Compound  Case  Theory  Calculated largest energy gap near the Fermi level [eV]  Calculated gap between the highest occupied and lowest unoccupied levels [eV]  Cell spin magnetic moment [μB]  Largest atomic spin magnetic moment [μB]  expt.
tetragonal rubidium hexaiodotellurate(IV)  V_{I}× center (3-fold site), cell size N_atoms = 36  HSE06  1.248  1.248  1  0.400  undoped Rb2TeI6 (P4/mnc): optical gap 1.46 eV (300 K, diffuse reflectance)